{"compound": "alpha-cristobalite SiO2", "system": "-1% biaxial strain in the (100) plane", "expt.": "unstrained SiO2 (P42/mnm): optical gap = 8.75 eV (single crystal, 290 K, optical absorption threshold)", "method": "DFT-HSE06", "calculated smallest direct gap [eV]": 7.461}